Computed values

rhombohedral ordered Mg₀.₅Zn₀.₅O (#160) (+1.2% uniaxial strain along [11-20]) was studied in PBE, where its a equals 3.265 Å, its c equals 15.88 Å, its mass density equals 4.099 g/cm3, its mean NN distance equals 1.992 Å, its shortest Zn–neighbor distance in the first coordination shell equals 2.002 Å and its d_max from Zn to its first coordination shell equals 2.016 Å. Within PBE, monoclinic SnGaIn₁₀ (#5) (-1.2% biaxial strain in the (001) plane) is found to have an a of 11.40 Å, a cell parameter along the b axis of 5.688 Å, a c of 10.37 Å, a mass density of 6.909 g/cm3, a mean NN distance of 3.283 Å and a shortest Ga–neighbor distance in the first coordination shell of 3.257 Å. tetragonal Ti₂CaBaO₆ (#123) (+4.5% biaxial strain in the (001) plane) was studied in PBEsol, where its a equals 4.094 Å, its c equals 7.631 Å, its mass density equals 4.792 g/cm3, its mean NN distance equals 2.132 Å, its shortest Ca–neighbor distance in the first coordination shell equals 2.729 Å and its d_max from Ca to its first coordination shell equals 2.895 Å. cubic ordered Hf₀.₂₅Zr₀.₇₅Se₂ (#215) was studied in r²SCAN, where its a equals 6.595 Å, its mass density equals 6.275 g/cm3 and its mean NN distance equals 2.668 Å. La2YLuO6 (Pm) (-0.8% biaxial strain in the (100) plane) was studied in PBE, where its a equals 6.012 Å, its cell parameter along the b axis equals 3.753 Å, its c equals 6.598 Å, its mass density equals 7.112 g/cm3, its mean NN distance equals 2.268 Å and its shortest Lu–neighbor distance in the first coordination shell equals 2.186 Å. Within PBEsol, HfTa2C3 (Immm) (+0.75% biaxial strain in the (001) plane) is found to have an a of 3.201 Å, a cell parameter along the b axis of 4.521 Å, a c of 9.487 Å, a mass density of 13.95 g/cm3, a mean NN distance of 2.242 Å and a shortest Ta–neighbor distance in the first coordination shell of 2.239 Å. Within PBE, tetragonal Al₈VLu₂ (#123) is found to have an a of 4.162 Å and a c of 11.64 Å. In5Te3S2 (I4/mmm) was studied in PBEsol, where its a equals 4.230 Å, its c equals 29.68 Å, its mass density equals 6.383 g/cm3 and its mean NN distance equals 2.844 Å. Within PBEsol, CuAlCl4 (Cmmm) (at 6 GPa) (remark: doubtful) is found to have an a of 7.645 Å. orthorhombic ordered Ge₀.₅Si₀.₅O₂ (#65) (+0.75% biaxial strain in the (001) plane) was studied in PBE, where its a equals 6.190 Å, its cell parameter along the b axis equals 6.254 Å, its c equals 2.797 Å, its mass density equals 5.051 g/cm3, its mean NN distance equals 1.834 Å and its shortest O–neighbor distance in the first coordination shell equals 1.813 Å. Within PBE, tetragonal ZnMnNa₂Sb₂ (#115) is found to have an a of 4.418 Å, a c of 7.533 Å, a mass density of 4.629 g/cm3, a mean NN distance of 2.932 Å, a shortest Sb–neighbor distance in the first coordination shell of 2.769 Å and a d_max from Sb to its first coordination shell of 2.769 Å. tetragonal CoCuLi₂O₃ (#136) was studied in PBE+U, where its a equals 8.777 Å and its c equals 3.736 Å. orthorhombic SnIn₃Cu₄ (#25) was studied in PBE, where its a equals 3.557 Å, its cell parameter along the b axis equals 4.151 Å, its c equals 9.960 Å, its mass density equals 8.101 g/cm3, its mean NN distance equals 2.658 Å and its shortest Sn–neighbor distance in the first coordination shell equals 2.767 Å. TiBiFe2O6 (R3) was studied in PBE, where its a equals 5.333 Å, its c equals 14.36 Å, its mass density equals 6.542 g/cm3 and its mean NN distance equals 1.996 Å. In the lab, unstrained CaH12O6Br2 (P321) shows a density of 2.3 g/cm³ (298 K). In the lab, unstrained CaH12O6Br2 (P321) shows a = 8.164, c = 4.016 Å (diffraction). Within PBEsol, trigonal CaH₁₂O₆Br₂ (#150) (+0.5% uniaxial strain along [0001]) is found to have an a of 7.995 Å, a c of 3.941 Å, a mass density of 2.344 g/cm3, a mean NN distance of 1.183 Å, a shortest Ca–neighbor distance in the first coordination shell of 2.421 Å and a d_max from Ca to its first coordination shell of 2.567 Å. A nanosheet of ordered W₀.₅Mo₀.₅Te₂ was studied in PBE, where its a equals 3.559 Å, its cell parameter along the b axis equals 6.165 Å, its mean NN distance equals 2.739 Å, its thickness d from the bottommost to the topmost atom equals 3.627 Å, its shortest Te–neighbor distance in the first coordination shell equals 2.738 Å and its d_max from Te to its first coordination shell equals 2.742 Å. Fe9PtNi2 (P4/mmm) was studied in PBEsol, where its a equals 3.907 Å, its c equals 9.090 Å, its mass density equals 9.752 g/cm3 and its mean NN distance equals 2.446 Å. Within PBEsol, tetragonal TiHfPbSrO₆ (#82) is found to have an a of 5.619 Å, a c of 8.062 Å, a mass density of 8.053 g/cm3, a mean NN distance of 2.104 Å, a shortest O–neighbor distance in the first coordination shell of 1.961 Å and a d_max from O to its first coordination shell of 2.064 Å. trigonal Co₂Mn (#164) was studied in LDA, where its a equals 2.393 Å, its c equals 5.882 Å, its mass density equals 9.833 g/cm3, its mean NN distance equals 2.380 Å, its shortest Mn–neighbor distance in the first coordination shell equals 2.380 Å and its d_max from Mn to its first coordination shell equals 2.393 Å. orthorhombic NiYCsF₆ (#74) was studied in PBE+U, where its a equals 7.689 Å, its cell parameter along the b axis equals 8.104 Å and its c equals 10.88 Å. orthorhombic Co₂Rh₃Nb₃ (#55) was studied in PBE, where its a equals 5.493 Å, its cell parameter along the b axis equals 10.97 Å and its c equals 3.904 Å. In experiments on Ag5LaBa2S6 (C2/m), a = 13.909, b = 4.229, c = 11.213 Å (single crystal, 115 K, single-crystal X-ray diffraction, on the paper's own axes). monoclinic Ag₅LaBa₂S₆ (#12) was studied in PBEsol, where its a equals 13.78 Å, its cell parameter along the b axis equals 4.225 Å, its c equals 11.03 Å, its mass density equals 5.937 g/cm3, its mean NN distance equals 2.607 Å and its β angle of the conventional unit cell equals 93.88 °. As measured, RuSi (Pm-3m) has a = 2.909 Å (CsCl type) and a density of 8.5 g/cm³ (β, B2). Within PBE, CsCl-type RuSi (#221) is found to have an a of 2.937 Å, a mass density of 8.470 g/cm3 and a mean NN distance of 2.543 Å. Experimentally, unstrained ZnNaAs (P4/nmm) has a = 4.176 Å. Within PBEsol, tetragonal ZnNaAs (#129) (+1.5% biaxial strain in the (001) plane) is found to have an a of 4.186 Å, a c of 6.979 Å, a mass density of 4.435 g/cm3, a mean NN distance of 2.729 Å, a shortest As–neighbor distance in the first coordination shell of 2.582 Å and a d_max from As to its first coordination shell of 2.582 Å.